Calculated properties

Crystal	Symmetry	Case	Functional	Remark	Result	experimental value
Ba3GeI2	C2/m, #12	-	HSE06	-	volume 45.1 A^3/atom	Ba3GeI2 (Fddd): volume = 43.70 Å³/atom (diffraction)
KTmZrSe4	P2/c, #13	-	r²SCAN+rVV10	-	shear modulus μ 19 GPa; Young's modulus (Y) 47 GPa	-
RbCu	Fm-3m, #225	spin polarisation off	r2SCAN	-	E_f 0.64 eV/atom	-
PdAu9Ta12N10	Pmm2, #25	-	r2SCAN	-	E_f -0.84 eV/atom	-
Sr3In2O5Cl2	Cmc2_1, #36	-	r²SCAN+rVV10	-	density 5.18 g/cm³; decomposition energy ΔEd (compound minus competing phases) 36 meV per atom; energy of cohesion 4.90 eV/atom	-
CuZn22GaMo8N32	Cm	-	r²SCANh	-	E_f -0.34 eV/atom	-
MgHfZr2N4	I4/mmm, #139	H_i	r2SCAN	-	single-atom hydrogen binding energy in the host -1.54 eV; lattice volume expansion due to a single hydrogen interstitial 3.5 Å3; change in total magnetic moment of the cell on adding one H atom 0.00 μB	-
MnAlTi5TaO16	P2, #3	-	r²SCAN+U	the magnetic order is undecided	magnetic moment 0.12 μ_B/atom	-
Li3B13N14	Pm, #6	-	HSE06	-	calculated band gap Eg 1.30 eV	-
MnTi3O8	P-4m2, #115	-	r2SCAN	-	density 4.06 g/cm³; decomposition energy ΔEd (compound minus competing phases) 32 meV per atom; energy of cohesion 6.30 eV/atom	-
Sr3GeSe	Pnma, #62	-	r2SCAN	-	volume 35.5 A^3/atom	-
CsRb3MgBr6	R-3c, #167	-	r²SCAN+rVV10	-	bulk modulus 16 GPa	-